DFT results

Within RPBE, BaHfS3 [P4mm] (on the lattice of SrHfS3) is found to have a computed smallest valence-to-conduction band gap at the same k-point of 1.095 eV.
Within DFT-r2SCAN, orthorhombic ordered Ca0.5Sr0.5ZrO3 [Amm2, No. 38] is found to have a computed smallest valence-to-conduction band gap at the same k-point of 4.459 eV.
Measurements on InYO3 (P63cm) find a band gap of 3.8 eV (powder, diffuse reflectance edge). InYO3 [P3m1] was studied in WC, where its computed band-gap energy equals 1.97 eV.
cubic CoMn [Pm-3m, No. 221] was studied in DFT-PBE, where its ΔH_f equals -0.04 eV/atom.
Within DFT-PBE, a sheet of InSe (+1.6% uniaxial strain in its plane, at right angles to a shortest lattice vector) is found to have an electron affinity (EA) of 4.65 eV.
As measured, Al (Fm-3m) has a bulk modulus of 72 GPa (approximate value). Al was studied in PET-OMAD-S (machine-learned potential), where its compression modulus equals 82 GPa.
Within optB86b-vdW, Sn3Ge7C2 [Cm] (remark: doubtful) is found to have an electronic DOS in a window of about ±0.4 eV centered on the Fermi energy of 0.185 states/eV per atom.
Pt2CuAl [P4/mmm] (+0.5% biaxial strain in the (100) plane) was studied in EAM (force field), where its volume per atom equals 14.0 A^3/atom.
Within PET-OMat-S (machine-learned potential), monoclinic Ag4PdCuSn2 [Pm, No. 6] (remark: without LO-TO splitting) is found to have a highest Γ-point phonon frequency of 160 cm⁻¹.
In experiments on SnO2 (Pbcn), the band gap is 3.74 eV (film, optical transmission). Within HSE06@PBE, scrutinyite-type SnO2 (+2% biaxial strain in the (010) plane, other dimensions held) is found to have a computed smallest valence-to-conduction band gap at the same k-point of 2.511 eV.
beta-Si3N4 was studied in WC, where its lowest optical phonon frequency at Γ (imaginary shown as negative) equals 173.6 cm⁻¹.
orthorhombic Cd2HgTe3 [C222_1, No. 20] was studied in MACE-MPA-0 (machine-learned potential), where its volume per atom equals 36.9 A^3/atom.
Within DFT-PBEsol, orthorhombic ordered TaAs0.5P0.5 [Imm2, No. 44] is found to have a lattice parameter a of 3.351 Å, a unit-cell parameter b of 3.390 Å, a unit-cell edge length c of 11.45 Å, a mass per unit volume of 11.94 g cm⁻³, a mean distance to the closest neighbouring atom of 2.537 Å and a shortest Ta–neighbor distance in the first coordination shell of 2.508 Å.
cubic Ti3Hg [Pm-3m, No. 221] was studied in DFT-PBE, where its electronic DOS in a window of about ±0.2 eV centered on the Fermi energy equals 1.288 states/eV per atom, its ⟨v_F⟩ equals 2.109 10⁵ m/s, its G_VRH equals 48.65 GPa, its Hill-averaged Young's modulus equals 128.0 GPa, its second-order elastic constant C11 equals 162.6 GPa and its second-order elastic constant C12 equals 92.17 GPa.
rhombohedral BiRuO3 [R3c, No. 161] (+0.8% biaxial strain in the (0001) plane) was studied in MACE-MPA-0 (machine-learned potential), where its volume per atom equals 12.8 A^3/atom.
ZnAl [R-3m] (+3% biaxial strain in the (0001) plane) was studied in PBE+D3, where its computed band-gap energy equals 0.00 eV.
Sr3HfTi2O9 [P4/mmm] was studied in DFT-PBE, where its lattice parameter a equals 4.028 Å, its unit-cell edge length c equals 11.98 Å, its mass per unit volume equals 5.822 g cm⁻³, its mean distance to the closest neighbouring atom equals 2.141 Å, its shortest Hf–neighbor distance in the first coordination shell equals 2.014 Å and its largest Hf–ligand distance in the first coordination shell equals 2.109 Å.
K3NbO8 [I-42m] was studied in DFT-PBEsol (remark: doubtful), where its hole effective mass (harmonic mean over directions) equals 3.913 m_e.
Within DFT-PBE, ScCo3Al9 [R32] is found to have a lattice parameter a of 7.192 Å and a unit-cell edge length c of 27.34 Å.
Within PET-OMAD-S (machine-learned potential), orthorhombic CaYAl8 [Cmmm, No. 65] (-1.2% uniaxial strain along [010]) is found to have an elastic strain energy of 0.684 meV per atom and a longitudinal stress in uniaxial tension (+) or compression (−) of -0.917 GPa.
Within PET-OMat-S (machine-learned potential), CoCuInSb [Pmn21] (-1.2% biaxial strain in the (001) plane) is found to have a volume per atom of 17.9 A^3/atom.
cubic CaTiO3 was studied in PET-OMat-S+D3(BJ) (machine-learned potential) (remark: without LO-TO splitting), where its highest Γ-point phonon frequency equals 584 cm⁻¹.
monoclinic CdIn2Se2Te2 [C2, No. 5] was studied in DFT-PBE, where its volume per atom equals 33.6 A^3/atom.
half-Heusler ScNiSb was studied in PET-OMat-S (machine-learned potential), where its polycrystalline longitudinal sound velocity equals 5.444 km/s, its speed of sound (shear waves, polycrystal) equals 3.220 km/s and its θ_D from elastic constants equals 398.4 K.
Within SevenNet-0 (machine-learned potential), tetragonal Sr2PbTiO6 [I4/m, No. 87] is found to have a ΔH_f of -2.43 eV/atom.
Within GFN1-xTB (tight binding), trigonal ordered W0.5Mo0.5SSe [P3m1, No. 156] (-3.6% biaxial strain in the (0001) plane) (remark: doubtful: it relaxed to a cell whose proportions differ from the given one's by over 8%) is found to have an elastic strain energy of 29.85 meV per atom and a mean in-plane stress (negative in compression) of -7.812 GPa.
MnFePt [P3m1] was studied in PW91 (remark: not the ground state), where its electronic DOS in a window of about ±0.2 eV centered on the Fermi energy equals 1.014 states/eV per atom, its ⟨v_F⟩ equals 3.021 10⁵ m/s, its spin polarization near E_F equals 18.08 % and its largest single-site spin moment (m_max) equals 3.072 Bohr magnetons.
rhombohedral Hf2Zr3CN4 [R-3m, No. 166] was studied in SevenNet-l3i5 (machine-learned potential), where its G_VRH equals 129.6 GPa, its Hill-averaged Young's modulus equals 331.8 GPa, its second-order elastic constant C11 equals 419.1 GPa, its second-order elastic constant C12 equals 163.1 GPa, its second-order elastic constant C13 equals 178.1 GPa and its second-order elastic constant C33 equals 388.6 GPa.
GdFeO3-type SrRuO3 (-2% uniaxial strain along [001]) was studied in DFT-PBEsol, where its largest O–ligand distance in the first coordination shell equals 1.987 Å and its avg. transverse strain ε_T equals 0.783 %.
tetragonal HfCoNiSi2 [I-4m2, No. 119] was studied in DFT-PBE, where its electronic DOS in a window of about ±0.2 eV centered on the Fermi energy equals 0.515 states/eV per atom, its spin polarization near E_F equals 1.86 % and its largest single-site spin moment (m_max) equals 0.643 Bohr magnetons.
Within PET-OMat-S (machine-learned potential), orthorhombic Zr2NbN3 [Cmmm, No. 65] is found to have a ΔE vs. I4/mmm order of 5.744 meV per atom.
Within PBE+D3(BJ), trigonal ZrPt2Se6 [P-3m1, No. 164] is found to have a volume per atom of 21.4 A^3/atom.